CuTaN2 (R-3m): theory against experiment

Volume
- calculated, r2SCAN: 10.72 Å³/atom
- calculated, PBEsol: 10.39 Å³/atom
- calculated, SevenNet-0 (machine-learned potential): 10.81 Å³/atom
- calculated, rSCAN: 10.68 Å³/atom
- experiment: 12.38 Å³/atom (293 K, diffraction)